Q: What does DFT-PBEsol give for orthorhombic GaCd2NO2 (Cmc2_1)?
A: The calculated bandgap is 0.31 eV.

Task: estimate the DFT (LDA) result for a nanosheet of rhombohedral manganese gallium sulfide (MnGa2S4) (R3m) (layer count 2).
Answer: calculated bandgap 0.00 eV
Experimentally, bulk MnGa2S4 (I-4) has a band gap of 3.75 eV (single crystal, along c, spectroscopic ellipsometry).

Q: What does HSE06@PBE give for monoclinic In4BiLa3O12 (Pm)?
A: The calculated bandgap is 4.13 eV.

Q: What does rMS-RPBEl give for the (11-20) surface of rhombohedral Sn2NiBa (R-3m) (film 8.7 angstroms in thickness)?
A: The calculated bandgap is 0.00 eV.

Q: What does DFT-r2SCAN give for the (11-20) surface of trigonal CoOsBaO6 (P312) (film 7.6 angstroms in thickness)?
A: The calculated bandgap is 0.74 eV.

Task: estimate the RS-DDH result for orthorhombic AlCsH2 (Cmcm).
Answer: calculated bandgap 1.60 eV

Q: What does HSE12s give for tetragonal Ru3NbTaCa (I4/mmm)?
A: The calculated bandgap is 0.00 eV.

Task: estimate the HSE12 result for tetragonal Al4InPSb4 (I-4).
Answer: calculated bandgap 1.97 eV

Q: What does HSEsol give for the (010) surface of RbNbS3 (Cmc21) (18.2 Å film)?
A: The calculated bandgap is 0.37 eV.

Q: What does r²SCAN+rVV10 give for trigonal SnInScF6 (P3) (remark: doubtful)?
A: The calculated bandgap is 3.46 eV.

Task: estimate the DFT-r2SCAN result for the (11-20) surface of Sc2TeSe (P63/mmc) (5.8 Å film).
Answer: calculated bandgap 0.00 eV

Q: What does HSE12 give for the (11-20) surface of Fe3Ga2 (R-3m) (8.1 Å film)?
A: The calculated bandgap is 0.00 eV.

Task: estimate the sX-LDA result for the (100) surface of tetragonal Al2CuAgS4 (I-42m) (film 13.3 angstroms in thickness).
Answer: calculated bandgap 1.41 eV

Q: What does DFT-HSE06 give for monoclinic Ir3Co5Ru4 (C2)?
A: The calculated bandgap is 0.00 eV.

Task: estimate the vdW-DF-cx result for the (10-11) surface of Sc4Ir2Si (R-3m) (15.4 Å film).
Answer: calculated bandgap 0.00 eV

Q: What does DFT-HSE06 give for orthorhombic Pd2Rb3CsH4 (Amm2)?
A: The calculated bandgap is 1.64 eV.

Task: estimate the DFT (LDA) result for hexagonal GaInZnMg6 (P-62c).
Answer: calculated bandgap 0.00 eV

Q: What does sX-LDA give for a nanosheet of trigonal Al2Mg2S3Te2 (P-3m1) (number of layers: 1)?
A: The calculated bandgap is 2.85 eV.

Task: estimate the PBEsol+D3(BJ) result for the (010) surface of CaCuBi (Pnma) (4.6 Å film).
Answer: calculated bandgap 0.00 eV

Q: What does DFT-r2SCAN give for the (100) surface of tetragonal Zn2BeMgO4 (I-42m) (film 4.4 angstroms in thickness)?
A: The calculated bandgap is 0.77 eV.

Task: estimate the DFT (LDA) result for rhombohedral BiInTe2 (R3m).
Answer: calculated bandgap 0.36 eV

Q: What does HISS give for the (110) surface of Pd5Ge (C2/m) (8.9 Å film)?
A: The calculated bandgap is 0.00 eV.

Task: estimate the DFT-r2SCAN result for triclinic NiCo3Ti2SiGe3 (P1).
Answer: calculated bandgap 0.00 eV

Task: estimate the DFT-r2SCAN result for the (001) surface of tetragonal Sn5AuP4 (I4/mmm) (film 13.8 angstroms in thickness).
Answer: calculated bandgap 0.00 eV